Calculated properties

PET-MAD-S 1.6 (machine-learned potential) gives TaIrSi [F-43m] (-1.5% (001) biaxial strain) a V/N of 17.2 A^3/atom. Experiment gives unstrained TaIrSi (Pnma) a volume of 14.64 Å³/atom (diffraction).

HISS predicts that TbCu2Al3 [P6/mmm] has a V/N of 16.6 A^3/atom.